Formula; Space group; Functional; Volume [A^3/atom]; lab value
CeFeSi; P4/nmm; GGA-PBE; 18.2; -
Hf3SSe5; Cm; r²SCAN+D3(BJ); 24.8; -
SeTeZn2; Cm; GGA-PBEsol; 25.0; -
Ba2CuO3; Immm; SevenNet-l3i5 (machine-learned potential); 17.6; -
AuIn2; Fm-3m; GGA-PBEsol; 23.2; volume = 22.91 Å³/atom (diffraction)
N3NbTi2; Immm; PET-OMat-S (machine-learned potential); 10.1; -
Ag3AsS3; R3c; GGA-PBEsol; 20.5; volume = 20.98 Å³/atom (diffraction)
TaTi; Pm-3m; EAM (force field); 17.8; -